MACE-MPA-0 (machine-learned potential) predicts that Cu2ZnHfSe4 (copper zinc hafnium selenide) (I-4, #82) (under uniaxial strain of -2% in the [001] direction) has a cell volume per atom of 23.6 Å3/atom. PBE+rVV10L gives GeBi2Se2Te2 (R3m, #160) a cell volume per atom of 29.9 Å3/atom. PBE gives HgSO4 (F-43m, #216) a cell volume per atom of 25.6 Å3/atom. When HgSO4 (Pmn21) is measured, the volume is 12.59 Å³/atom (diffraction). CHGNet 0.3.0 (machine-learned potential) predicts that ordered Ge0.5Si1.5C3 (Cm, #8) (+2.4% (010) biaxial strain) (remark: doubtful: it relaxed to a cell whose proportions differ from the given one's by over 8%) has a cell volume per atom of 9.9 Å3/atom. PBEsol predicts that ordered W0.5Mo0.5N (P-6m2, #187) (P-6m2 ordering, 6% unlike pairs) has a cell volume per atom of 9.9 Å3/atom. LDA gives ordered Zr0.5Ti0.5O2 (Cmmm, #65) (under uniaxial strain of -0.75% in the [001] direction) a cell volume per atom of 11.2 Å3/atom. LDA predicts that CuFeV4O12 (copper iron vanadium oxide) (P-1, #2) (under uniaxial strain of +1% in the [100] direction) has a cell volume per atom of 12.1 Å3/atom. PBEsol predicts that W5Mo2N7 (P-6m2) (-1% uniaxial strain along [0001]) has a cell volume per atom of 10.0 Å3/atom. MACE-MPA-0 (machine-learned potential) predicts that cubic CoCaO3 (at p = 4 GPa) has a cell volume per atom of 10.6 Å3/atom. PET-OMat-S (machine-learned potential) predicts that HfV3O8 (C222) has a cell volume per atom of 12.1 Å3/atom. SevenNet-0 (machine-learned potential) predicts that AlNbO4 (aluminum niobium oxide) (Pbcn, #60) (+2.4% (001) biaxial strain) has a cell volume per atom of 10.6 Å3/atom. PBEsol predicts that Zr2VCN2 (Immm, #71) has a cell volume per atom of 11.1 Å3/atom. PBEsol gives Pb2TeO5 (C2/c) a cell volume per atom of 14.7 Å3/atom. As measured, it has a volume of 14.66 Å³/atom (diffraction). PBE predicts that zinc blende ScN (at p = 4.5 GPa) has a cell volume per atom of 14.2 Å3/atom. Measurements on ScN (Fm-3m) at ambient pressure find a volume of 11.46 Å³/atom (diffraction). PBE gives MoTi4CN4 (Imm2, #44) (under uniaxial strain of +2.25% in the [010] direction) a cell volume per atom of 9.9 Å3/atom. r²SCAN predicts that AuCuIn2Sn4 intermetallic (P-3m1, #164) (-2.4% (10-10) biaxial strain) has a cell volume per atom of 24.5 Å3/atom. LDA gives GeBi2Sb2S7 (P-3m1, #164) a cell volume per atom of 22.8 Å3/atom. optB88-vdW predicts that HfSnO4 (hafnium tin oxide) (R-3m, #166) has a cell volume per atom of 11.2 Å3/atom. SevenNet-l3i5 (machine-learned potential) gives LaAgNCl (R3m, #160) (+1% (0001) biaxial strain) a cell volume per atom of 21.3 Å3/atom. MACE-MPA-0 (machine-learned potential) predicts that LuAlO3 (lutetium aluminum oxide) (R-3c, #167) has a cell volume per atom of 10.0 Å3/atom. CHGNet 0.3.0 (machine-learned potential) predicts that PdNi3 (P4/mmm) (-2.4% uniaxial strain along [110]) has a cell volume per atom of 12.0 Å3/atom. r²SCAN predicts that Sr3HfTi2O9 (strontium hafnium titanium oxide) (P4/mmm, #123) (+0.8% (110) biaxial strain) has a cell volume per atom of 12.8 Å3/atom. PBEsol predicts that ordered Zr0.2Ti0.8N (I4/m, #87) (under uniaxial strain of -1.5% in the [100] direction) has a cell volume per atom of 9.8 Å3/atom. PBEsol predicts that CuMnO2 (P-1) (+1.5% biaxial strain in the (001) plane) has a cell volume per atom of 11.4 Å3/atom. When unstrained CuMnO2 (C2/m) is measured, the volume is 11.38 Å³/atom (diffraction). r²SCAN+D3(BJ) gives Ta3VO10 (Pm) a cell volume per atom of 13.3 Å3/atom. PBE gives α-TeVO4 (P21/c, #14) (under uniaxial strain of +3% in the [100] direction) a cell volume per atom of 13.3 Å3/atom. Measurements on unstrained TeVO4 (P21/c) find a volume of 13.41 Å³/atom (diffraction). PBE+D3(BJ) predicts that 4H-SiC (P63mc, #186) (+1% (10-10) biaxial strain) has a cell volume per atom of 10.6 Å3/atom. Experimentally, unstrained SiC (R3m) has a volume of 10.33 Å³/atom (diffraction). PET-OMat-S (machine-learned potential) gives Ta4NbCr3C4 (Pm) a cell volume per atom of 12.5 Å3/atom. WC predicts that Na2F3 (sodium fluoride) (R-3c, #167) (remark: doubtful: it relaxed to a cell whose proportions differ from the given one's by over 8%) has a cell volume per atom of 14.9 Å3/atom. MACE-MPA-0 (machine-learned potential) gives ordered Ge0.375Si0.625 (P3m1, #156) (-3% (0001) biaxial strain) a cell volume per atom of 20.5 Å3/atom. PBE gives Fe4PtNi3 intermetallic (C2/m, #12) (+0.5% (001) biaxial strain) a cell volume per atom of 12.1 Å3/atom. optB86b-vdW gives Co (Fm-3m) a cell volume per atom of 10.6 Å3/atom. Measurements on Co (Fm-3m) find a volume of 11.13 Å³/atom (diffraction).